Computed values

Within DFT (r2SCAN), Co3FeSe8 in R-3, rhombohedral is found to have a maximum local magnetic moment of 1.14 μ_B, a J_s of 0.17 T, a magnitude of the spin polarisation P at the Fermi energy of 99 % and a lowest energy among non-FM spin configurations, referenced to FM of 78 meV per magnetic atom. Within r2SCAN+U, Mg4Co2GeO8 in P4/nmm, tetragonal is found to have a maximum local magnetic moment of 2.59 μ_B, a J_s of 0.00 T and a lowest energy among non-FM spin configurations, referenced to FM of -45 meV per magnetic atom. Within DFT (r2SCAN), NbFe4Al8 in I4/mmm, tetragonal is found to have a maximum local magnetic moment of 1.90 μ_B, a J_s of 0.44 T and a magnitude of the spin polarisation P at the Fermi energy of 5 %. USi in Pnma was studied in DFT (r2SCAN), where its maximum local magnetic moment equals 1.05 μ_B, its J_s equals 0.00 T, its magnitude of the spin polarisation P at the Fermi energy equals 0.0 % and its lowest energy among non-FM spin configurations, referenced to FM equals -21 meV per magnetic atom. Within r2SCAN+U, MnWI5 in Cmme, orthorhombic is found to have a maximum local magnetic moment of 4.51 μ_B, a J_s of 0.00 T and a lowest energy among non-FM spin configurations, referenced to FM of -93 meV per magnetic atom. Gd4CN2Se in R-3m, rhombohedral was studied in DFT (r2SCAN) (remark: the magnetic order is undecided), where its maximum local magnetic moment equals 6.95 μ_B, its J_s equals 0.00 T, its magnitude of the spin polarisation P at the Fermi energy equals 0.0 % and its lowest energy among non-FM spin configurations, referenced to FM equals -2.1 meV per magnetic atom. In the lab, CsCrCl3 (phase not stated) shows an ordered moment of 3.2 μB (for Cr, neutron diffraction). CsCrCl3 in Pm-3m, cubic was studied in r2SCAN+rVV10, where its maximum local magnetic moment equals 3.55 μ_B, its J_s equals 0.37 T, its magnitude of the spin polarisation P at the Fermi energy equals 100 % and its lowest energy among non-FM spin configurations, referenced to FM equals 34 meV per magnetic atom. Within DFT (r2SCAN), EuMg(SO4)2 in P-3, trigonal (remark: the magnetic order is undecided) is found to have a maximum local magnetic moment of 6.87 μ_B, a J_s of 0.54 T and a lowest energy among non-FM spin configurations, referenced to FM of 0.0 meV per magnetic atom. RbCeGa8 in I4_1/amd, tetragonal was studied in DFT (r2SCAN), where its maximum local magnetic moment equals 1.13 μ_B and its magnitude of the spin polarisation P at the Fermi energy equals 0.0 %. Experimentally, La2NiO4 (P42/ncm) has an ordered moment of 1.7 μB (for Ni, roughly). La2NiO4 in I4/mmm was studied in r2SCAN+U+rVV10, where its maximum local magnetic moment equals 1.59 μ_B, its J_s equals 0.00 T and its lowest energy among non-FM spin configurations, referenced to FM equals -144 meV per magnetic atom. Within r2SCAN+rVV10, Ni(NH3)2I2 in Imm2 is found to have a maximum local magnetic moment of 1.44 μ_B, a J_s of 0.00 T and a lowest energy among non-FM spin configurations, referenced to FM of -111.1 meV per magnetic atom. Sr3Co3Te2O12 in R3, rhombohedral was studied in r2SCAN+U, where its maximum local magnetic moment equals 2.66 μ_B, its J_s equals 0.00 T and its lowest energy among non-FM spin configurations, referenced to FM equals -9 meV per magnetic atom. YNi2O4 in I4_1/a, tetragonal was studied in DFT (r2SCAN) (remark: the magnetic order is undecided), where its maximum local magnetic moment equals 0.48 μ_B, its J_s equals 0.16 T, its magnitude of the spin polarisation P at the Fermi energy equals 100 % and its lowest energy among non-FM spin configurations, referenced to FM equals 1 meV per magnetic atom. Within DFT (r2SCAN), MgTiMo2O6 in Imm2, orthorhombic is found to have a maximum local magnetic moment of 1.37 μ_B, a J_s of 0.00 T and a lowest energy among non-FM spin configurations, referenced to FM of -133 meV per magnetic atom. Within DFT (r2SCAN), LiMg3Mn2Te6 in P-4m2, tetragonal (remark: the magnetic order is undecided) is found to have a maximum local magnetic moment of 4.30 μ_B, a J_s of 0.27 T, a magnitude of the spin polarisation P at the Fermi energy of 100 % and a lowest energy among non-FM spin configurations, referenced to FM of 0.0 meV per magnetic atom. GdMgCuAu in F-43m, cubic was studied in DFT (PBE), where its maximum local magnetic moment equals 6.99 μ_B, its J_s equals 0.00 T, its magnitude of the spin polarisation P at the Fermi energy equals 0.0 % and its lowest energy among non-FM spin configurations, referenced to FM equals -3 meV per magnetic atom. Experiment gives LaTiO3 (orthorhombically distorted perovskite, Pnma) an ordered moment of 0.46 μB (for Ti, neutron scattering). Experiment gives LaTiO3 (phase not stated) a saturation moment per atom of 0.0014 μB (4.2 K, weak ferromagnet). Within DFT (PBE), LaTiO3 in R-3c, rhombohedral is found to have a maximum local magnetic moment of 0.10 μ_B, a J_s of 0.03 T, a magnitude of the spin polarisation P at the Fermi energy of 9 % and a lowest energy among non-FM spin configurations, referenced to FM of 1 meV per magnetic atom. Within r2SCAN+rVV10, Cs2Co2S2Cl in I4/mmm (remark: the magnetic order is undecided) is found to have a maximum local magnetic moment of 2.21 μ_B, a J_s of 0.00 T, a magnitude of the spin polarisation P at the Fermi energy of 0.0 % and a lowest energy among non-FM spin configurations, referenced to FM of -0.6 meV per magnetic atom. Experimentally, Fe0.5Ni0.5 (alloy, Fm-3m) has an ordered moment of 2.54 μB (single crystal, for Fe, 300 K, disordered, neutron scattering). Experimentally, FeNi (Fm-3m) has a saturation magnetisation of 1.596 T (298 K). Within DFT (r2SCAN), FeNi in I4_1/amd, tetragonal is found to have a maximum local magnetic moment of 3.02 μ_B, a J_s of 1.90 T, a magnitude of the spin polarisation P at the Fermi energy of 69 % and a lowest energy among non-FM spin configurations, referenced to FM of 108 meV per magnetic atom. Eu3Pb in Pm-3m, cubic was studied in DFT (r2SCAN), where its maximum local magnetic moment equals 7.10 μ_B, its J_s equals 1.93 T, its magnitude of the spin polarisation P at the Fermi energy equals 48 % and its lowest energy among non-FM spin configurations, referenced to FM equals 19 meV per magnetic atom. Within DFT (r2SCAN), Pb5CuF12 in Cmm2 (remark: the magnetic order is undecided) is found to have a maximum local magnetic moment of 0.74 μ_B, a J_s of 0.04 T and a lowest energy among non-FM spin configurations, referenced to FM of 0.0 meV per magnetic atom. Within r2SCAN+rVV10, RbFe2Cl2F5 in I4/mmm, tetragonal is found to have a maximum local magnetic moment of 3.86 μ_B, a J_s of 0.00 T and a lowest energy among non-FM spin configurations, referenced to FM of -121 meV per magnetic atom. NaCo4Se4 in Pmm2 was studied in DFT (r2SCAN), where its maximum local magnetic moment equals 2.13 μ_B, its J_s equals 0.00 T, its magnitude of the spin polarisation P at the Fermi energy equals 0.0 % and its lowest energy among non-FM spin configurations, referenced to FM equals -14 meV per magnetic atom. Cs2MnVF6 in Fm-3m, cubic was studied in r2SCAN+U (remark: the magnetic order is undecided), where its maximum local magnetic moment equals 4.31 μ_B, its J_s equals 0.15 T and its lowest energy among non-FM spin configurations, referenced to FM equals 0.0 meV per magnetic atom.